Computed values

1. VTaO4 (space group Cmmm), 5 GPa: PBEsol electronic density of states near the Fermi level (within about 0.2 eV) 0.553 states/eV per atom, spin polarisation in the vicinity of the Fermi level 87.08 %, maximum spin magnetic moment on a single atom 1.639 Bohr magnetons
2. CrCdSTe (space group P3m1): PBEsol lattice parameter a 3.811 Å, lattice parameter c 6.703 Å, calculated density 6.382 g/cm³, ⟨d_NN⟩ 2.634 Å, d_min(Te–first shell) 2.727 Å, maximum distance from Te to its first-shell neighbors 3.067 Å
3. Ta2NbPSe10 (space group Pmm2): PBE electronic density of states near the Fermi level (within about 0.4 eV) 0.493 states/eV per atom
4. Pb5C3Ge2 (space group Imm2): r2SCAN electronic density of states near the Fermi level (within about 0.2 eV) 0.116 states/eV per atom
5. ordered MoS0.75Se1.25 (space group P3m1), 30% unlike-species pairs, P3m1 ordering: PBE+D3(BJ) calculated density 6.458 g/cm³, ⟨d_NN⟩ 2.465 Å, lattice parameter a 3.228 Å, lattice parameter c 24.93 Å
6. Bi3AlO6 (space group R3), +1.5% isotropic strain within the (0001) plane: PBE lattice parameter a 5.913 Å, lattice parameter c 14.68 Å, calculated density 8.405 g/cm³, ⟨d_NN⟩ 2.084 Å, d_min(O–first shell) 1.952 Å, maximum distance from O to its first-shell neighbors 2.028 Å
7. AgHgSbS3 (space group Cc), cell parameters taken from AgHgAsS3: r2SCAN ⟨d_NN⟩ 2.445 Å, ⟨d⟩ from the Sb site to its 3 NNs 2.473 Å
8. GeBi2Se2Te2 (space group Imm2): PBEsol enthalpy of formation -0.16 eV per atom
9. ordered ReS1.5Se0.5 (space group P3m1): r2SCAN (remark: doubtful: it includes the strain energy of another functional's geometry) enthalpy of formation -0.27 eV per atom
10. Ru (space group Im-3m): PBEsol volume 13.7 Å³/atom; vs measured: Ru (P63/mmc): volume 13.55 Å³/atom (diffraction)
11. Zr4S7Se (space group R3m): PET-MAD-S 1.6 (machine-learned potential) elastic constant C44 26.43 GPa, Hill-averaged Poisson ratio 0.228, isotropic aggregate V_P 4.595 km/s, transverse sound velocity v_t of the polycrystalline aggregate 2.728 km/s, elastic Debye temperature θ_D 310.5 K
12. ordered Ge0.75Si0.25 (space group P3m1), +1.5% biaxial (0001) strain at constant perpendicular cell length: PET-OMat-S (machine-learned potential) minimum optical phonon frequency ω_min at the Γ point (imaginary modes negative) 53.12 cm⁻¹